First-principles data

RbFeCl3 (10-10) surface [P63/mmc], thickness t = 12.2 Å by DFT-r2SCAN => net magnetic moment 0.8 μB per atom
TiO2, (110) film, about 8 Å thick, with Se for the outermost O by DFT-PBE => net magnetic moment 0.1 μB per atom
FeB (001) surface [Cmcm], thickness t = 4.4 Å by DFT-PBE => net magnetic moment 0.7 μB per atom
B20 MnGe (001) surface, thickness t = 4.7 Å by DFT-PBEsol => net magnetic moment 1.2 μB per atom
MnNi2Si [Fm-3m], (110) surface, 4.0 Å film by DFT-PBE => net magnetic moment 1.1 μB per atom
MnCoP [P-62m] by revTPSS => net magnetic moment 1.0 μB per atom [observed: MnCoP (Pnma): net moment 1.01 μB/atom (from the magnetisation)]
Co, (0001) film, about 8 Å thick, with Cu for the outermost Co by DFT-PBEsol => net magnetic moment 0.8 μB per atom
Ti2FeCo [P4/mmm] by DFT-PBEsol => net magnetic moment 0.2 μB per atom